| Crystal | Symmetry | Case | Theory | Remark | Result | experimental value |
|---|---|---|---|---|---|---|
| Ba3La3AlGa2Si3 | C2, monoclinic | with the lattice vectors of Ca3La3AlGa2Si3 | PBEsol | - | min. optical phonon freq. at Γ (imag. as negative) 51.14 cm⁻¹ | - |
| In2AlGaAs2Sb2 | Pm, monoclinic | - | r²SCAN+D4 | - | calculated Eg (direct) 0.257 eV | - |
| magnesium beryllium carbide (MgBeC4) | Cmmm, orthorhombic | - | r2SCAN | - | min. optical phonon freq. at Γ (imag. as negative) -381.8 cm⁻¹; ε∞ (isotropic average) 4.660; directionally averaged long-wavelength refractive index 2.159 | - |
| lanthanum iron germanide (LaFe2Ge2) | I4/mmm, tetragonal | - | WC | - | D(E) averaged from about 0.2 eV below to about 0.2 eV above EF 0.789 states/eV per atom | - |
| barium carbodiimide (BaCN2) | R-3m, rhombohedral | - | HSE06 | - | mean atomic volume 20.4 Å³ per atom | - |
| Mn2Fe2HfZrSi4 | C222, orthorhombic | shear strain of +1.8% between the [010] and [001] directions | r2SCAN | - | min. optical phonon freq. at Γ (imag. as negative) 110.9 cm⁻¹ | - |
| scandium indium yttrium nitride (Sc4In2YN7) | R3m, rhombohedral | - | r2SCAN | - | D_calc 5.803 g/cm^3; mean nearest-neighbour distance 2.283 Å; lattice parameter a 3.269 Å; cell parameter along the c axis 55.32 Å; mean bond length between the Y site and its 6 nearest neighbours 2.366 Å | - |
| Ta2Ti4C3N3 | P3m1 | - | r²SCAN+SOC | - | mean atomic volume 10.2 Å³ per atom | - |
| ScGe | Cmcm | - | BEEF-vdW | without LO-TO splitting | highest optical phonon frequency at Γ 259 cm⁻¹ | - |
| Zn3TiRh4 | P4/mmm | - | PET-OMAD-S (machine-learned potential) | - | Hill-averaged shear modulus GH 78.84 GPa; Young's modulus E in the Hill approximation 208.1 GPa; stiffness matrix element C11 317.6 GPa; stiffness matrix element C12 103.0 GPa; stiffness matrix element C13 158.9 GPa; stiffness matrix element C33 256.6 GPa | - |
| Rb2CsKAg4S4 | C2/m | - | r2SCAN | without LO-TO splitting | highest optical phonon frequency at Γ 272 cm⁻¹ | - |
| YScZn2 | Fm-3m | - | HSE06 | - | calculated electronic band gap 0.00 eV | - |
| Ta2Pd | P4/nmm | - | HSEsol+SOC | - | calculated electronic band gap 0.00 eV | - |
| zinc-blende InSb | F-43m | +1.2% uniaxial strain along [001] | BEEF-vdW | - | mean atomic volume 37.6 Å³ per atom | unstrained InSb (F-43m): volume = 33.98 Å³/atom (diffraction) |
| Na2PbOTe | P4/mmm, tetragonal | - | r²SCAN+D3(BJ) | - | calculated Eg (direct) 0.312 eV | - |
| beryllium zinc telluride (BeZn3Te4) | P-4m2, tetragonal | biaxial ε∥ = +1.2%, (100) plane | r²SCAN+D3(BJ)-ATM | - | calculated Eg (direct) 2.030 eV | - |
| lutetium indium gold oxide (LuIn2AuO6) | P-1, triclinic | - | r2SCAN | - | D_calc 9.123 g/cm^3; mean nearest-neighbour distance 2.053 Å; lattice parameter a 3.403 Å; length of lattice vector b 5.424 Å; cell parameter along the c axis 7.028 Å; mean bond length between the Lu site and its 6 nearest neighbours 2.221 Å | - |
| Sr-Ag compound Sr2Ag | Pnnm, orthorhombic | at 1 GPa | PBEsol | without LO-TO splitting | highest optical phonon frequency at Γ 138 cm⁻¹ | - |
| Ga5AlP4Sb2 | Pmm2, orthorhombic | biaxial ε∥ = -0.75%, (001) plane | PBEsol | - | min. optical phonon freq. at Γ (imag. as negative) 47.22 cm⁻¹ | - |
| Co-In compound CoIn4 | Pm-3m, cubic | - | PBEsol | - | incompressibility 65 GPa | - |
| Hg-Zr-Pd compound HgZrPd | P4/nmm, tetragonal | - | r2SCAN | - | min. optical phonon freq. at Γ (imag. as negative) 50.78 cm⁻¹ | - |
| BaYbB2O6 | R-3 | - | r2SCAN | - | Hill-averaged shear modulus GH 28.15 GPa; Young's modulus E in the Hill approximation 75.45 GPa; stiffness matrix element C11 157.1 GPa; stiffness matrix element C12 64.81 GPa; stiffness matrix element C13 62.54 GPa; stiffness matrix element C33 73.95 GPa | - |
| AgGa5S4Se4 | P-42m, tetragonal | - | r²SCAN+D3(BJ)-ATM | - | mean atomic volume 23.1 Å³ per atom | - |
| Mo-Rh-Al compound MoRh2Al | P4/mmm, tetragonal | - | HSE06 | - | elastic Debye temperature θD 547.8 K | - |